{"compound": "Sr₄SO₃", "space_group": "P4̄3m", "method": "MACE-MPA-0 (machine-learned potential)", "remark": "without LO-TO splitting", "ω_max(Γ) [cm-1]": 356}
{"compound": "InGaAl₅P₇", "space_group": "R3m", "method": "GGA-PBEsol", "remark": "without LO-TO splitting", "ω_max(Γ) [cm-1]": 473}
{"compound": "Au₂GaTe₃", "space_group": "Cc", "method": "MACE-MPA-0 (machine-learned potential)", "remark": "without LO-TO splitting", "ω_max(Γ) [cm-1]": 178}
{"compound": "C₂H₃N", "space_group": "P2₁/c", "system": "at 6 GPa", "expt.": "C2H3N (P21/c) at ambient pressure: highest zone-centre phonon = 3000 cm⁻¹ (81 K, infrared transmission)", "method": "DFT-LDA", "remark": "without LO-TO splitting", "ω_max(Γ) [cm-1]": 3029}
{"compound": "ReO₃", "space_group": "P6/mmm", "system": "at the lattice parameters of WO₃", "method": "HSE", "remark": "without LO-TO splitting", "ω_max(Γ) [cm-1]": 864}
{"compound": "C₇H₆N₄Te₃", "space_group": "P1̄", "method": "rVV10", "remark": "without LO-TO splitting", "ω_max(Γ) [cm-1]": 3083}
{"compound": "In₂Ga₅P₇", "space_group": "R3m", "method": "PET-OMat-S+D3(BJ) (machine-learned potential)", "remark": "without LO-TO splitting", "ω_max(Γ) [cm-1]": 380}
{"compound": "YLuIn₂O₆", "space_group": "P3̄m1", "method": "MACE-MPA-0 (machine-learned potential)", "remark": "without LO-TO splitting", "ω_max(Γ) [cm-1]": 607}
{"compound": "CO₂", "space_group": "Pbcn", "system": "(100)-plane biaxial strain: -2.25%, cell clamped out of plane", "expt.": "CO2 (alpha-CO2 (cubic), Pa-3): highest zone-centre phonon = 2344 cm⁻¹ (film, 65 K, infrared transmission spectroscopy)", "method": "rVV10", "remark": "without LO-TO splitting", "ω_max(Γ) [cm-1]": 2312}
{"compound": "Ti₅W₄Ir", "space_group": "P4/mmm", "method": "GGA-PBEsol", "remark": "without LO-TO splitting", "ω_max(Γ) [cm-1]": 318}
{"compound": "GaCoF₆", "space_group": "R3̄", "method": "PET-OMat-S (machine-learned potential)", "remark": "without LO-TO splitting", "ω_max(Γ) [cm-1]": 626}
{"compound": "RuNi₃", "space_group": "Pm3̄m", "method": "PET-OMat-S (machine-learned potential)", "remark": "without LO-TO splitting", "ω_max(Γ) [cm-1]": 247}
{"compound": "Y₂PdAu₃Ga₄", "space_group": "P4̄m2", "method": "PET-OMat-S (machine-learned potential)", "remark": "without LO-TO splitting", "ω_max(Γ) [cm-1]": 228}
{"compound": "Li₂CdGeS₃Se", "space_group": "Cm", "method": "GGA-PBEsol", "remark": "without LO-TO splitting", "ω_max(Γ) [cm-1]": 393}
{"compound": "FrLiHgSe₂", "space_group": "I4̄m2", "method": "GGA-PBEsol", "remark": "without LO-TO splitting", "ω_max(Γ) [cm-1]": 280}
{"compound": "V₇Ir", "space_group": "I4/mmm", "method": "GGA-PBEsol", "remark": "without LO-TO splitting", "ω_max(Γ) [cm-1]": 318}
{"compound": "Sr₆SnSiO₂", "space_group": "P4/mmm", "method": "SevenNet-l3i5 (machine-learned potential)", "remark": "without LO-TO splitting", "ω_max(Γ) [cm-1]": 267}
{"compound": "TaNi₇", "space_group": "P6̄m2", "method": "HSE", "remark": "without LO-TO splitting", "ω_max(Γ) [cm-1]": 291}
{"compound": "Cu₂ZnSiSSe₃", "space_group": "P1", "method": "PET-MAD-S 1.6 (machine-learned potential)", "remark": "without LO-TO splitting", "ω_max(Γ) [cm-1]": 432}
{"compound": "YAuTe2", "space_group": "P-3m1", "method": "AM05+U", "remark": "without LO-TO splitting", "ω_max(Γ) [cm-1]": 164}
{"compound": "Cu3Si2GeP6", "space_group": "C2", "method": "SevenNet-l3i5 (machine-learned potential)", "remark": "without LO-TO splitting", "ω_max(Γ) [cm-1]": 472}
{"compound": "Y₄CuSeS₂", "space_group": "P2/m", "method": "MACE-MPA-0 (machine-learned potential)", "remark": "without LO-TO splitting", "ω_max(Γ) [cm-1]": 245}
{"compound": "C₈H₃₂N₄O₁₆P₄", "space_group": "I4̄", "system": "at 1 GPa", "method": "rVV10", "remark": "without LO-TO splitting", "ω_max(Γ) [cm-1]": 3264}
{"compound": "C₇H₁₀O₅", "space_group": "P2₁", "method": "HSE06+D3(BJ)", "remark": "without LO-TO splitting", "ω_max(Γ) [cm-1]": 3397}